Simulation summary

formula; space group; case; experiment; method; remark; V/N [Å3/atom]
AlSb; F-43m; -1.6% uniaxial strain along [110]; unstrained AlSb (F-43m): volume = 28.86 Å³/atom (diffraction); PBE+D3(BJ); -; 28.9
O3Se3TeW; Cmm2, #35; at 2 GPa; -; DFT-LDA; -; 23.8
TaCr3Si4; R3; +3% uniaxial strain along [0001]; -; revPBE; -; 13.5
NbO6PbTi2; R32, #155; -; -; CHGNet 0.3.0 (machine-learned potential); doubtful: it relaxed to a cell whose proportions differ from the given one's by over 8%; 12.0
Co2NiPdPt2; C2/m, #12; +0.5% biaxial strain in the (001) plane; -; DFT (PBE); -; 13.4
lanthanum zinc titanate (La2ZnTiO6); Fm-3m, #225; -; La2ZnTiO6 (P21/c): volume = 12.33 Å³/atom (diffraction); DFT (PBEsol); -; 12.0
epsilon-FeSi-type nickel monosilicide; -; -; NiSi (Pnma): volume = 12.10 Å³/atom (diffraction); DFT (r2SCAN); -; 11.1
cubic caesium lead chloride; -; -; volume = 35.22 Å³/atom (diffraction); RPBE; -; 40.1
SrO2; Cmmm; at 4 GPa; SrO2 (I4/mmm) at ambient pressure: volume = 13.76 Å³/atom (diffraction); PET-OMat-S (machine-learned potential); -; 14.4
Al2GaInO6; R3, #146; +3% biaxial strain in the (0001) plane; -; PBE+D3; -; 10.4
AgCoCuSn; F-43m, #216; -; -; PET-OMat-S (machine-learned potential); -; 15.5
rhombohedral dibismuth tritelluride; -; -; volume = 33.95 Å³/atom (diffraction); PET-OMAD-S+D3(BJ) (machine-learned potential); -; 31.5
IrO4Pt; Pmmm, #47; -1.5% biaxial strain in the (001) plane; -; MACE-MPA-0 (machine-learned potential); -; 11.0
Sr2ZnTeO6; I4/m; -; -; DFT (PBEsol); -; 12.5
1T-hafnium(IV) selenide; -; -; -; optB88-vdW; -; 25.4
quicksilver (Hg); P6/mmm, #191; -; Hg (P21/c): volume = 45.13 Å³/atom (diffraction); PET-OMAD-S (machine-learned potential); doubtful: it relaxed to a cell whose proportions differ from the given one's by over 8%; 23.9
HfO8SiZr2; C2/m, #12; -; -; DFT (r2SCAN); -; 11.4
HfO9Pb3Ti2; P4/mmm, #123; -; -; PBE+U; -; 13.2
CaMnC2O6; R-3; -; -; DFT (r2SCAN); -; 11.2
Hf2NbMoN4; P3m1; -; -; DFT (PBE); -; 11.3
BGaN2; Pmm2, #25; at 3 GPa; -; r²SCAN+rVV10; -; 10.5
alpha-elemental gallium; -; at 8 GPa; Ga (Cmce) at ambient pressure: volume = 19.59 Å³/atom (diffraction); PET-OMat-S (machine-learned potential); -; 18.0
WMoO6; Amm2; -; -; PET-OMat-S (machine-learned potential); -; 14.4
Hf3N5Ti2; R-3m, #166; -; -; PET-OMat-S (machine-learned potential); -; 10.9